DFT results

CdAl2Te2Se2 (P1) / DFT-HSE06 / calculated energy band gap 2.61 eV
C$_6$H$_{10}$Cl$_6$O$_2$ (P2$_1$/c) / r2SCAN+rVV10 / calculated energy band gap 3.88 eV
AgWAsO$_6$ (P$\bar{3}$1c) / DFT-HSE06 / calculated energy band gap 1.55 eV
CaEuNCl (R3m) / DFT-HSE06 / calculated energy band gap 1.36 eV
Tl$_3$Mn$_2$VSe$_6$ (C2/m) / DFT-r2SCAN / calculated energy band gap 0.00 eV
La$_5$InSn$_3$ (P6$_3$/mcm) / DFT-r2SCAN / calculated energy band gap 0.00 eV
niobium monoarsenide (Cmcm) / DFT-r2SCAN / calculated energy band gap 0.00 eV [experimental value: NbAs (I41md): band gap = 0 eV (metallic, no gap)]
TaCl$_4$F (I$\bar{4}$) / DFT-HSE06 / calculated energy band gap 4.33 eV